{"compound": "GaCu2S3", "space_group": "Cc", "method": "r²SCAN", "net spin moment [Bohr magnetons per atom]": 0.00}
{"compound": "Mg2CaSb2", "space_group": "P-3m1", "experiment": "volume 28.51 Å³/atom (diffraction)", "method": "r2SCAN+rVV10", "volume [Å³/atom]": 28.1}